Calculated properties

According to optB88-vdW, Ti4PtS10 (C2/m) (remark: doubtful: it includes the strain energy of another functional's geometry) has an energy of formation of -1.40 eV/atom.
At the N12 level, tetragonal Zr$_3$Ca$_4$O$_{10}$ (I4/mmm, #139) shows an energy of formation of -3.06 eV/atom.
At the rSCAN level, trigonal NbSn$_2$Se$_3$Te$_3$ (P3m1, #156) (remark: doubtful: it includes the strain energy of another functional's geometry) shows an energy of formation of -0.36 eV/atom.
According to SCAN, hexagonal Cu$_6$AgGe (P$\bar{6}$m2, #187) (remark: doubtful: it includes the strain energy of another functional's geometry) has an energy of formation of 0.02 eV/atom.
At the DFT (LDA) level, CuAu-ordered In$_{0.5}$Ga$_{0.5}$Sb (P$\bar{4}$m2, #115) shows an energy of formation of -0.12 eV/atom.
At the PET-OMat-S (machine-learned potential) level, trigonal TlAg$_2$RbSe$_2$ (P$\bar{3}$m1, #164) shows an energy of formation of -0.48 eV/atom.
According to MS-PBEl, triclinic Cu$_4$Mg$_4$ScCa (P$\bar{1}$, #2) (remark: doubtful: it includes the strain energy of another functional's geometry) has an energy of formation of -0.06 eV/atom.
According to PET-OMat-S (machine-learned potential), orthorhombic NiCr$_5$ (Cmmm, #65) has an energy of formation of 0.12 eV/atom.
At the DFT (r2SCAN) level, hexagonal ZnCaSi (P$\bar{6}$m2, #187) shows an energy of formation of -0.49 eV/atom.
According to r²SCAN+rVV10, triclinic C$_{42}$H$_{24}$N$_{16}$Se$_2$ (P$\bar{1}$, #2) has an energy of formation of 0.15 eV/atom.
At the r²SCAN+D3(BJ) level, trigonal Ti$_3$S$_4$Se$_2$ (P3m1, #156) shows an energy of formation of -1.31 eV/atom.
At the RPA@PBEsol level, FeNi2Ge (Fm-3m) (remark: doubtful: it includes the strain energy of another functional's geometry) shows an energy of formation of -0.15 eV/atom. Measurements on FeNi2Ge (alloy, Pm-3m) find a formation enthalpy of -103.2 kJ/mol (high-temperature direct reaction calorimetry).
According to DFT (r2SCAN), orthorhombic VTlF$_8$ (Amm2, #38) has an energy of formation of -2.51 eV/atom.
According to PET-MAD-S 1.6 (machine-learned potential), rhombohedral PbMg$_5$SSe$_5$ (R3, #146) has an energy of formation of -1.30 eV/atom.
At the DFT (LDA) level, VB3 (R-3m) (remark: doubtful: it includes the strain energy of another functional's geometry) shows an energy of formation of -0.56 eV/atom.
According to DFT (PBEsol), Mo4CrSi3 (I4/mcm) has an energy of formation of -0.46 eV/atom.
According to RPA@r²SCAN, rhombohedral LaPbPSe (R3m, #160) has an energy of formation of -1.21 eV/atom.
According to hybrid DFT (HSE06), trigonal WSnS$_2$Se$_2$ (P$\bar{3}$m1, #164) (remark: doubtful: it includes the strain energy of another functional's geometry) has an energy of formation of -0.28 eV/atom.
At the SevenNet-0 (machine-learned potential) level, orthorhombic AlIn$_2$La$_6$Ge (F222, #22) shows an energy of formation of -0.49 eV/atom.
At the DFT (LDA) level, tetragonal Al$_2$Pt$_3$Co (P4mm, #99) (remark: doubtful: it includes the strain energy of another functional's geometry) shows an energy of formation of -0.64 eV/atom.
According to DFT (PBEsol), cubic ordered ScAs$_{0.5}$Sb$_{0.5}$ (Fd$\bar{3}$m, #227) has an energy of formation of -1.18 eV/atom.
According to mBEEF, tetragonal Ag$_2$MgSiSe$_4$ (I$\bar{4}$2m, #121) has an energy of formation of -0.57 eV/atom.
According to AM05, monoclinic Co$_3$Ir$_3$Mo$_2$ (Pm, #6) (remark: doubtful: it includes the strain energy of another functional's geometry) has an energy of formation of -0.22 eV/atom.
According to rev-vdW-DF2, trigonal Nb$_3$TeBr$_7$ (P3m1, #156) has an energy of formation of -1.14 eV/atom.
At the PBEsol+D3 level, rhombohedral Cd$_2$Mg$_2$S$_3$Se (R3m, #160) (remark: doubtful: it includes the strain energy of another functional's geometry) shows an energy of formation of -1.03 eV/atom.
At the DFT (PBEsol) level, monoclinic Ni$_4$InCo (Pm, #6) shows an energy of formation of 0.09 eV/atom.
At the hybrid DFT (HSE06) level, hexagonal RuCr$_2$TiC$_2$ (P6$_3$/mmc, #194) (remark: doubtful: the cells may be in different spin or electronic states, so their differences needn't come from the stated change) shows an energy of formation of 0.09 eV/atom.
At the DFT (r2SCAN) level, orthorhombic CuRu$_3$La$_4$ (Pmm2, #25) shows an energy of formation of -0.21 eV/atom.
According to SevenNet-0 (machine-learned potential), La2YIn3Se6 (C2/m) has an energy of formation of -1.37 eV/atom.
At the DFT (PBEsol) level, rhombohedral Ga$_4$Ir$_2$Sc (R$\bar{3}$m, #166) shows an energy of formation of -0.63 eV/atom.
According to PET-OMat-S (machine-learned potential), orthorhombic Pb$_2$CdPd$_3$Y$_3$ (Amm2, #38) has an energy of formation of -0.72 eV/atom.
According to DFT (PBEsol), tetragonal LiAuMn (I4mm, #107) has an energy of formation of -0.02 eV/atom.